DFT results

cubic HfMn in Pm-3m, #221; DFT (PBE); density of states within about 0.2 eV of the Fermi energy: 1.188 states/eV per atom; Fermi-surface average of vF: 3.538 10⁵ m/s; spin polarisation near the Fermi level: -74.95 %; Voigt–Reuss–Hill shear modulus: 65.08 GPa; aggregate Young's modulus Y (VRH): 171.4 GPa; stiffness matrix element C11: 274.1 GPa
monoclinic TiSn3S6Se2 in Cm, #8; MACE-MPA-0 (machine-learned potential); enthalpy of formation: -0.57 eV/atom
orthorhombic GeSi2O6 in C222, #21; hybrid DFT (HSE06); theoretical lowest direct band-gap energy E_dir: 6.598 eV
tetragonal InSc4N5 in I4/m, #87; PET-OMat-S (machine-learned potential); enthalpy of formation: -1.50 eV/atom
tetragonal NaScRu2O6 in I-42m, #121; SevenNet-l3i5 (machine-learned potential); volume per atom: 11.3 Å^3/atom
hexagonal Nb6PbGe in P-6m2, #187; optB86b-vdW; density of states within about 0.2 eV of the Fermi energy: 1.090 states/eV per atom
KNbO3 in P4mm, -1.5% uniaxial strain along [110]; r2SCAN+D3(BJ)-ATM; lowest zone-center optical phonon frequency (negative if imaginary): -69.36 cm-1; mean high-frequency relative permittivity: 5.051; polarization-averaged long-wavelength refractive index: 2.247; vs measured: unstrained KNbO3 (Amm2): electronic permittivity = 4.5 (single crystal, at 1060 nm, square of refractive index at 1.06 um), refractive index = 2.33 (at 633 nm)
4H-carborundum; EDIP (force field); volume per atom: 10.4 Å^3/atom; vs measured: SiC (R3m): volume = 10.33 Å³/atom (diffraction)
tetragonal TaSi5Ge6 in P-4m2, #115; GFN1-xTB (tight binding); volume per atom: 22.8 Å^3/atom
rhombohedral In4GaP2Sb3 in R3m, #160; PBE+D3(BJ); volume per atom: 30.2 Å^3/atom
ScAlO3 in R32, at 8 GPa; hybrid DFT (HSE06); theoretical energy gap: 6.45 eV
rhombohedral NaLiNb2O6 in R3, #146; HSE06@PBE; theoretical energy gap: 5.08 eV
orthorhombic sodium bismuth disulfide (NaBiS2) in Cmmm, #65; DFT (LDA) (remark: doubtful: it includes the strain energy of another functional's geometry); energy relative to the Fdd2 ordering: -13.43 meV/atom
Föppl-structure dilithium peroxide, uniaxial strain ε = +1.6% along [11-20]; GW (G0W0 from PBE); theoretical energy gap: 5.06 eV; vs measured: unstrained LiO (P63/mmc): optical gap = 3.0 eV (powder, 295 K, UV/Vis diffuse reflectance)
tellurium(I) iodide (TeI), ultrathin sheet, +1.5% in-plane biaxial strain; DFT (r2SCAN); ionization potential (IP): 5.67 eV
GeSb2SeTe3, sheet; PW91; average electron effective mass: 0.10 m0
normal spinel magnesium gallium oxide, -1% biaxial strain parallel to (001); DFT (PBE); volume per atom: 10.9 Å^3/atom
monoclinic YLuSi2O7 in C2, #5, -0.8% biaxial strain parallel to (001); PET-OMAD-S (machine-learned potential); energy difference ΔE with respect to the unstrained lattice: 0.984 meV/atom; average of the two in-plane principal stresses (tension taken as positive): -1.537 GPa
D022 titanium trialuminide in I4/mmm, #139, uniaxial strain ε = -1.6% along [110]; DFT (PBE); lowest zone-center optical phonon frequency (negative if imaginary): 196.9 cm-1
monoclinic WGeSiO6 in P2, #3, +0.8% biaxial strain parallel to (010); rev-vdW-DF2; a: 5.428 Å; b: 4.948 Å; length of lattice vector c: 5.858 Å; D_calc: 4.136 g/cm³; mean nearest-neighbour (NN) spacing: 1.695 Å; min. Si–1NN distance: 1.596 Å
In3SbSe6, ultrathin sheet; HSE03; theoretical energy gap: 0.56 eV
hexagonal boron monophosphide (BP) in P63/mmc, #194; DFT (LDA); volume per atom: 15.4 Å^3/atom; vs measured: BP (F-43m): volume = 11.77 Å³/atom (diffraction)
monoclinic SiGe in Cm, #8, +3% strain along [100], no Poisson relaxation; DFT (LDA); energy difference ΔE with respect to the unstrained lattice: 9.369 meV/atom; stress along the uniaxial loading direction (positive for tension): 4.752 GPa
PbZnTe2 in I4/mcm; DFT (PBEsol); a: 7.865 Å; length of lattice vector c: 6.993 Å; D_calc: 8.103 g/cm³; mean nearest-neighbour (NN) spacing: 2.850 Å; min. Zn–1NN distance: 2.676 Å; maximum distance from Zn to its first-shell neighbors: 2.676 Å
rhombohedral Ni3In2PBr in R3m, #160, +1% biaxial strain parallel to (0001); DFT (PBEsol); a: 5.415 Å; length of lattice vector c: 13.69 Å; D_calc: 7.406 g/cm³; mean nearest-neighbour (NN) spacing: 2.330 Å; min. Br–1NN distance: 2.351 Å; maximum distance from Br to its first-shell neighbors: 2.351 Å
Ga3AlSb4 in P3m1; MACE-MPA-0 (machine-learned potential) (remark: without LO-TO splitting); highest phonon wavenumber at q = 0 (without LO–TO splitting): 285 cm-1
tetragonal Hf2TiO6 in I4/mmm, #139, at 16 gigapascals; DFT (PBEsol); theoretical energy gap: 1.56 eV
Sr2HfGeO6 in Fm-3m; DFT (PBEsol); static dielectric constant κ: 28.3
rhombohedral BaFe2HfO6 in R3, #146; hybrid DFT (HSE06); theoretical lowest direct band-gap energy E_dir: 3.467 eV; largest atomic spin magnetic moment: 4.120 Bohr magnetons
Ba3Ca3AlBiO2 in P-4m2; DFT (r2SCAN) (remark: doubtful); density of states within about 0.2 eV of the Fermi energy: 0.145 states/eV per atom
BAlNP in P3m1; DFT (PBEsol); theoretical energy gap: 0.00 eV
rhombohedral Au2Cl3 in R-3c, #167; DFT (LDA); enthalpy of formation: -0.17 eV/atom